C16H18Cl2N2OZn (P-1): theory against experiment

Volume. Calculations give 10.27 Å³/atom with r²SCAN+rVV10. Measurements give 11.18 Å³/atom (293 K, diffraction).